Simulation summary

Measurements on GaAlO3 (alloy, R-3c) find a band gap of 6.45 eV (film, XPS energy-loss onset).
Task: estimate the PBE0@PBE result for the gallium aluminum oxide GaAlO₃ (Cm, #8) (at 6 GPa).
Answer: calculated smallest valence-to-conduction band gap at the same k-point 6.193 eV

Task: estimate the HSE result for a sheet of Sc2Te3 (-2% uniaxial strain along a shortest lattice vector).
Answer: calculated smallest valence-to-conduction band gap at the same k-point 1.823 eV

Q: What does LDA give for Sc2Ge2Te5 (P-3m1)?
A: The calculated smallest valence-to-conduction band gap at the same k-point is 0.803 eV.

Task: estimate the HSE result for Ag2PbO2 (C2/c) (-4.5% biaxial strain in the (001) plane).
Answer: calculated smallest valence-to-conduction band gap at the same k-point 2.327 eV

Q: What does optB88-vdW give for corundum-type Lu₂S₃ (+2% uniaxial strain along [11-20])?
A: The calculated smallest valence-to-conduction band gap at the same k-point is 2.561 eV.

As measured, LaScO3 (Pnma) has a band gap of 6.0 eV (onset of optical conductivity).
Task: estimate the GGA-PBEsol result for LaScO3 (P21/m).
Answer: calculated smallest valence-to-conduction band gap at the same k-point 3.920 eV

Task: estimate the r²SCAN result for the lanthanum bismuth aluminum oxide LaBiAl₂O₆ (Fm-3m, #225).
Answer: calculated smallest valence-to-conduction band gap at the same k-point 2.699 eV

Q: What does GGA-PBEsol give for the indium aluminum sulfide InAlS₃ (P6₃/mmc, #194) (+1% uniaxial strain along [11-20], other dimensions held)?
A: The calculated smallest valence-to-conduction band gap at the same k-point is 1.101 eV.

Q: What does r²SCAN give for the lead indium oxide PbIn₂O₄ (Ama2, #40) (+1.5% shear strain between [001] and [010])?
A: The calculated smallest valence-to-conduction band gap at the same k-point is 2.943 eV.

Task: estimate the LDA result for Al2AsSb (P3m1) (+2% biaxial strain in the (0001) plane) (remark: doubtful: the gap is so narrow that the bands may be crossed or inverted).
Answer: calculated smallest valence-to-conduction band gap at the same k-point 0.072 eV

Q: What does HSE06@PBE give for Bi2 S3 Sb2 Te3 (Cm, #8) (+2% biaxial strain in the (010) plane)?
A: The calculated smallest valence-to-conduction band gap at the same k-point is 0.953 eV.

Q: What does GFN1-xTB (tight binding) give for bulk Janus 3R-MoSSe (-2% uniaxial strain along [11-20])?
A: The calculated smallest valence-to-conduction band gap at the same k-point is 1.394 eV.

In the lab, unstrained CuGaO2 (Pna21) shows a band gap of 1.47 eV (powder, diffuse reflectance absorption edge).
Q: What does GW (G0W0@PBEsol) give for 2H-CuGaO₂ (+1.6% biaxial strain in the (0001) plane, other dimensions held)?
A: The calculated smallest valence-to-conduction band gap at the same k-point is 2.487 eV.

When BaSrTi2O6 (alloy, Pm-3m) is measured, the smallest direct gap is 3.96 eV (film, optical transmittance).
Task: estimate the GLLB-SC result for BaSrTi2O6 (P4/mmm) (-1.5% uniaxial strain along [001]).
Answer: calculated smallest valence-to-conduction band gap at the same k-point 4.021 eV

Q: What does GGA-PBEsol give for the indium aluminum nitride In₂AlN₃ (P3m1, #156)?
A: The calculated smallest valence-to-conduction band gap at the same k-point is 0.303 eV.

Q: What does GGA-PBEsol give for C2 Si1 Zr1 (R3m, #160) (on the lattice of TiSiC2)?
A: The calculated smallest valence-to-conduction band gap at the same k-point is 0.936 eV.

Q: What does HSE give for PbSiS3 (R3c) (+1% uniaxial strain along [0001])?
A: The calculated smallest valence-to-conduction band gap at the same k-point is 2.139 eV.

As measured, unstrained B1 P1 S4 (alloy, Ibam) has a band gap of 3.3 eV (UV-vis-NIR spectroscopy).
Task: estimate the GLLB-SC result for B1 P1 S4 (I222, #23) (+3.6% biaxial strain in the (001) plane, other dimensions held).
Answer: calculated smallest valence-to-conduction band gap at the same k-point 3.999 eV

Q: What does HSE give for vacancy-ordered double perovskite Rb2HfCl6 (Fm-3m)?
A: The calculated smallest valence-to-conduction band gap at the same k-point is 5.534 eV.

Q: What does GGA-PBEsol give for the sodium lithium bismuth oxide NaLiBi₂O₆ (R32, #155)?
A: The calculated smallest valence-to-conduction band gap at the same k-point is 0.601 eV.

Q: What does PBE0 give for the magnesium hafnium oxide Mg₂HfO₄ (Imma, #74)?
A: The calculated smallest valence-to-conduction band gap at the same k-point is 6.712 eV.

Q: What does r²SCAN give for the zirconium titanium oxide ZrTi₃O₈ (Immm, #71) (+1% biaxial strain in the (001) plane)?
A: The calculated smallest valence-to-conduction band gap at the same k-point is 2.456 eV.

Q: What does r²SCAN give for the lanthanum yttrium aluminum oxide La₂YAlO₆ (C2/m, #12)?
A: The calculated smallest valence-to-conduction band gap at the same k-point is 4.718 eV.

Measurements on unstrained PbS (rocksalt, Fm-3m) find a smallest direct gap of 0.41 eV (300 K, direct).
Task: estimate the rev-vdW-DF2 result for the lead sulfide PbS (Fm-3m, #225) (on the lattice of PbSe).
Answer: calculated smallest valence-to-conduction band gap at the same k-point 0.680 eV

As measured, unstrained LiTaO3 (R3c) has a smallest direct gap of 4.9 eV (298 K).
Task: estimate the GGA-PBEsol result for ferroelectric LiTaO3 (R3c) (+2.4% biaxial strain in the (11-20) plane).
Answer: calculated smallest valence-to-conduction band gap at the same k-point 3.518 eV

Task: estimate the LDA result for the lithium tin nitride LiSnN (P6₃mc, #186).
Answer: calculated smallest valence-to-conduction band gap at the same k-point 1.763 eV

Q: What does optB88-vdW give for the hafnium titanium zirconium oxide HfTiZr₂O₈ (P-42m, #111) (-3% uniaxial strain along [001])?
A: The calculated smallest valence-to-conduction band gap at the same k-point is 3.339 eV.

Task: estimate the HSE06@PBE result for Cl2 Ge1 P2 Zn2 (C2, #5).
Answer: calculated smallest valence-to-conduction band gap at the same k-point 1.456 eV

Q: What does r²SCAN give for a 2D sheet of gallium selenide GaSe?
A: The calculated smallest valence-to-conduction band gap at the same k-point is 2.550 eV.

Q: What does r²SCAN give for the gallium aluminum phosphide Ga₅AlP₆ (C222, #21) (-2.4% biaxial strain in the (001) plane)?
A: The calculated smallest valence-to-conduction band gap at the same k-point is 1.773 eV.

Q: What does HSE06@PBE give for Y3NbO7 (Cmmm) (at 10 GPa)?
A: The calculated smallest valence-to-conduction band gap at the same k-point is 4.778 eV.

Q: What does r²SCAN give for a 2D sheet of Ge1 Sb2 Te4 (+3% biaxial strain in its plane)?
A: The calculated smallest valence-to-conduction band gap at the same k-point is 0.448 eV.